Crystal	Theory	Formation energy per atom [eV atom⁻¹]	measured
D022 titanium trialuminide	rev-vdW-DF2	-0.40	formation enthalpy -0.3827 eV/atom (298 K, direct reaction calorimetry)